| crystal | space group | functional | result | experimental value |
|---|---|---|---|---|
| TaRhCo2 | P4/mmm | PBEsol | unit-cell edge length a 3.703 Å; lattice parameter c 3.645 Å | - |
| In3AlP4 | P3m1 | HSE06@PBE | calculated band gap E_g 1.86 eV | In3AlP4 (alloy, P63mc): band gap 2.05 eV (nanostructure, 300 K, cathodoluminescence) |
| YCu | Pm-3m | rVV10 | bulk modulus K 73 GPa | bulk modulus 70.1 GPa (single crystal, from measured single-crystal elastic constants) |
| ferroelectric NaNO2 | - | SevenNet-0 (machine-learned potential) | E_form -0.93 eV atom⁻¹ | formation enthalpy -359 kJ/mol (rhombic, 298 K) |